With GFN1-xTB (tight binding), we obtain for trigonal PbSi5C6 [P3m1, No. 156] (remark: without LO-TO splitting) a highest zone-center phonon of 871 cm-1.

With DFT (r2SCAN), we obtain for CaMg2Sb2 [P-3m1] a computed band gap of 1.17 eV.

With hybrid DFT (HSE06), we obtain for orthorhombic CsCdI2Br [Fmmm, No. 69] a computed band gap of 2.35 eV.

With HSE06@PBE, we obtain for Ca2BiTaO6 [Pmm2] a computed smallest direct gap of 3.176 eV.

With DFT-PBEsol, we obtain for CuAu-ordered GaAlAs2 [P-4m2, No. 115] (under biaxial strain of -1% in the (001) plane) a lowest optical phonon at the zone centre (negative if imaginary) of 79.51 cm⁻¹.

With LAK, we obtain for tetragonal PbSnNb2O6 [P4/mmm, No. 123] (under biaxial strain of +0.8% in the (100) plane) a computed band gap of 0.00 eV.

Calculations on monoclinic Ta5CrC3Si3 [Cm, No. 8] with DFT-PBEsol yield a computed band gap of 0.00 eV.

Experimentally, unstrained PbTiO3 (P4mm) has a volume of 12.66 Å³/atom (90 K, diffraction). With DFT-PBE, we obtain for tetragonal lead titanate [P4mm, No. 99] (under biaxial strain of -2.4% in the (100) plane) a volume of 13.6 Å³/atom.

With CHGNet 0.3.0 (machine-learned potential), we obtain for a sheet of W2SSe3 a mean in-plane Young's modulus of the sheet of 70.87 N/m.

With MACE-MPA-0 (machine-learned potential), we obtain for rhombohedral CdZnSn2O6 [R3, No. 146] a shear modulus (Hill average) of 35.54 GPa, a Young's modulus (Hill average) of 97.64 GPa, an elastic constant C11 of 248.1 GPa, an elastic constant C12 of 124.5 GPa, an elastic constant C13 of 74.85 GPa and an elastic constant C33 of 162.0 GPa.

Calculations on hexagonal Ta2CO [P-6m2, No. 187] with DFT-PBE yield a density of states within about 0.2 eV of the Fermi level of 0.040 states/eV per atom.

With DFT-PBEsol, we obtain for orthorhombic BaSrHf2O6 [Amm2, No. 38] an electron effective mass of 0.46 m_e.

With HSE03, we obtain for rhombohedral KNa4AuSb2 [R-3m, No. 166] a computed smallest direct gap of 1.336 eV.

With DFT-PBEsol, we obtain for monoclinic Sn3Sb2Te6 [C2/m, No. 12] (under biaxial strain of +1% in the (010) plane) a lattice constant a of 13.85 Å, a lattice constant b of 6.162 Å, a lattice constant c of 8.714 Å, a density of 6.395 g/cm³, a mean distance to the nearest neighbour of 3.052 Å and a shortest distance from Te to its first shell of neighbours of 3.015 Å.

With PBE+D3(BJ), we obtain for trigonal Sn2S3Se [P3m1, No. 156] a formation energy of -0.48 eV/atom.

With rev-vdW-DF2, we obtain for orthorhombic WMo3S8 [Pmm2, No. 25] a hole mass (harmonic mean over directions) of 0.742 m_e.

Calculations on orthorhombic Fe4Ni [Fmmm, No. 69] (under biaxial strain of +2% in the (001) plane) with MACE-MPA-0 (machine-learned potential) yield an energy relative to the unstrained cell of 9.254 meV/atom and a mean in-plane stress, positive in tension of 6.074 GPa.

Calculations on monoclinic CdZnW2O8 [P2, No. 3] (+1.6% strain applied along the [001] axis) with DFT-PBE yield an electron effective mass of 1.81 m_e.

When Al2SiO5 (sillimanite, Pnma) is measured, the formation enthalpy is -2587.8 kJ/mol (298 K, adjusted within uncertainties for consistency among polymorphs, calorimetry and phase equilibria). Calculations on orthorhombic Al2SiO5 [Cmcm, No. 63] with DFT-PBE (remark: doubtful: it includes the strain energy of another functional's geometry) yield a formation energy of -2.75 eV/atom.

With DFT-PBEsol, we obtain for AlAsO4 [I-4] (-2% uniaxial strain along [001]) (remark: without LO-TO splitting) a highest zone-center phonon of 948 cm-1.

Calculations on a sheet of CuZn2I6 (on the lattice of CuNi2I6) with DFT (r2SCAN) yield an electron affinity of 5.69 eV.

Calculations on CoAgCu [P3m1] with DFT-PBEsol (remark: not the ground state) yield a density of states within about 0.2 eV of the Fermi level of 0.864 states/eV per atom, a spin polarisation near the Fermi level of -63.63 % and a largest spin moment on one atom of 1.611 μB.

Calculations on orthorhombic MnFe2PtB2 [Cmm2, No. 35] with DFT-PBE (remark: doubtful: it includes the strain energy of another functional's geometry) yield a formation energy of -0.14 eV/atom.

With LDA+U, we obtain for rhombohedral BaFe2NbO6 [R3, No. 146] a magnetic moment of 0.10 μB/atom.

Calculations on orthorhombic Ga2AlAs2Sb [Imm2, No. 44] (uniaxial [100] strain of -2.25%, laterally clamped) with DFT-PBEsol (remark: without LO-TO splitting) yield a highest zone-center phonon of 366 cm-1.

With DFT-PBEsol, we obtain for kutnahorite (CaMnC2O6) (cell parameters taken from CaMgC2O6) an electron effective mass of 1.67 m_e.

Calculations on trigonal Mg2HgPAs [P3m1, No. 156] with DFT (LDA) yield a lowest optical phonon at the zone centre (negative if imaginary) of 95.31 cm⁻¹.

Calculations on thiospinel CoNi2S4 [Fd-3m] (+2% biaxial strain in the (100) plane, other dimensions held) with DFT (LDA) yield a density of states within about 0.4 eV of the Fermi level of 0.615 states/eV per atom, an energy relative to the unstrained cell of 11.83 meV/atom and a mean in-plane stress, positive in tension of 6.339 GPa.

Calculations on a sheet of PbO (lead(II) oxide) (uniaxial strain of +3% in the sheet plane, transverse to the shortest primitive vector, no Poisson relaxation) with DFT-PBE yield a computed band gap of 2.32 eV.

Calculations on orthorhombic RuIrAg2Al5 [Pmm2, No. 25] (cell parameters taken from RuIrCu2Al5) with DFT-PBEsol yield a mean distance to the nearest neighbour of 2.459 Å and a mean distance from the Ag site to its first shell of neighbours of 2.554 Å.

Calculations on La4N2S3 [Pnnm] with DFT-PBE yield a hole mass (harmonic mean over directions) of 1.268 m_e.

Experimentally, Si (Fd-3m) has a smallest direct gap of 3.4 eV (298 K, at Γ). Calculations on diamond cubic silicon [Fd-3m, No. 227] with DFT-PBE yield a computed smallest direct gap of 2.547 eV.